Crystal  Space group  System  expt.  Functional  Remark  Result
ordered ZnSn0.5Ge0.5O3  R3  -  -  SevenNet-l3i5 (machine-learned potential)  -  min. optical phonon freq. at Γ (imag. as negative) 108.0 cm^-1
B2NP  R3m  -  -  PBE  -  mean atomic volume 8.9 Å3/atom
Ba3O9Ti2Zr  Amm2  (001) in-plane biaxial strain of -1%  -  LDA  doubtful: the result may have an error that comes from the set-up or the analysis  mh* (harmonic average over directions) 1.250 m₀
Ga3P2Sb  P3m1  -  Ga3P2Sb (alloy, F-43m): band gap = 1.65 eV (film)  HSE06  -  computed bandgap energy 0.53 eV